Simulation summary

| Crystal | Symmetry | Case | Theory | Volume [Å³/atom] | experiment |
|---|---|---|---|---|---|
| AsFe2Ga | P21 | -2% biaxial strain in the (001) plane | LDA | 11.6 | - |
| Li2AsCl | P-6m2 | at 6 GPa | r2SCAN | 16.2 | - |
| β-tin monotelluride | - | - | PW91 | 32.7 | volume = 31.45 Å³/atom (diffraction) |
| O8TiZr3 | I-42m | - | PET-MAD-S 1.6 (machine-learned potential) | 11.1 | - |
| Ag2CuIn | P3m1 | +0.75% biaxial strain in the (0001) plane | PBEsol | 17.1 | - |
| Fe2HfMgPt2 | Imm2 | +2% biaxial strain in the (001) plane | PBE | 16.1 | - |
| zinc-blende gallium(III) nitride | - | - | Tersoff (force field) | 11.4 | GaN (P63mc): volume = 11.52 Å³/atom (diffraction) |
| Ba2TiTaO6 | P4/mmm | -2% biaxial strain in the (100) plane | PBE | 13.1 | - |
| FeNb2O8Y | P2/c | - | PBE+U | 12.4 | - |
| SrPbAsI | R3m | - | rev-vdW-DF2 | 34.6 | - |
| HfNi2O6Ti | R3 | - | PBE | 10.8 | - |
| TiWCo2 | P4/mmm | - | PET-OMat-S (machine-learned potential) | 13.1 | - |
| rhenium (Re) | P63/mmc | +1% uniaxial strain along [0001] | PET-MAD-S 1.6 (machine-learned potential) | 14.8 | - |
| AsPb5 | R32 | - | PBE | 29.6 | - |
| Cd2S4SeZn3 | R3m | -1.2% biaxial strain in the (0001) plane | PET-OMat-S (machine-learned potential) | 22.8 | - |
| O4SiSn | P2 | +1.2% biaxial strain in the (100) plane | PBEsol | 14.2 | - |
| Ti3Nb2N5 | R-3m | +0.8% biaxial strain in the (10-10) plane | PBEsol | 9.9 | - |
| GeO2Sn | P4/nmm | +1% uniaxial strain along [110] | optB88-vdW | 17.3 | - |
| NiRuSi2Zr | I-4m2 | - | MACE-MPA-0 (machine-learned potential) | 14.7 | - |
| CdNi2O4 | I41/a | - | PET-OMat-S (machine-learned potential) | 11.5 | - |
| CoFe4 | R-3m | -1.2% biaxial strain in the (0001) plane | EAM (force field) | 11.4 | - |
| Ge2S5Sb2 | Cm | - | r2SCAN | 24.0 | - |
| LiScZr2 | Pmm2 | at 6 GPa | LDA | 19.0 | - |
| Hg2SSe | R-3m | - | PBE | 23.1 | - |